DFT results

We ran DFT-PBE on ordered W0.5Mo0.5N (P-3m1) (biaxially strained by +1% in the (0001) plane) and found that its volume is 10.3 Å³ per atom. We ran Stillinger-Weber (force field) on 9R-ZnS and found that its volume is 19.7 Å³ per atom. As measured, ZnS (8-layer polytype, P63mc) has a volume of 19.71 Å³/atom (diffraction). We ran MACE-MPA-0 (machine-learned potential) on Ba3Ti2SnO9 (barium titanium tin oxide) (Pmm2) (uniaxially strained by +4.5% along [010]) and found that its volume is 14.1 Å³ per atom. When Sr2ZrSnO6 (strontium zirconium tin oxide) (I4/m) is calculated with DFT-PBEsol, the volume is 13.5 Å³ per atom. We ran PET-OMat-S+D3(BJ) (machine-learned potential) on HfSSe (P-3m1) and found that its volume is 22.9 Å³ per atom. When RuIrCo (P3m1) (at 12 GPa) is calculated with DFT-PBEsol, the volume is 12.3 Å³ per atom. We ran EAM (force field) on intermetallic Au7Cu3 (C2) (biaxially strained by +1.5% in the (100) plane) and found that its volume is 15.0 Å³ per atom. When ordered YGa0.5Al0.5N2 (Imma) (Imma ordering, 46% unlike pairs) is calculated with DFT-PBEsol, the volume is 11.6 Å³ per atom. When ScInO3 (R32) (-1.5% biaxial strain in the (0001) plane) is calculated with DFT-PBE, the volume is 12.4 Å³ per atom. When ordered Sc0.25In0.25Ga0.25Al0.25N (Pm) is calculated with PET-OMAD-S (machine-learned potential), the volume is 12.7 Å³ per atom. We ran PBE+U on EuYNi2B8 (europium yttrium nickel boride) (I4/mmm) and found that its volume is 10.4 Å³ per atom. We ran DFT-PBEsol on Nb (Fm-3m) and found that its volume is 18.1 Å³ per atom. Measurements on Nb (Im-3m) find a volume of 18.56 Å³/atom (diffraction).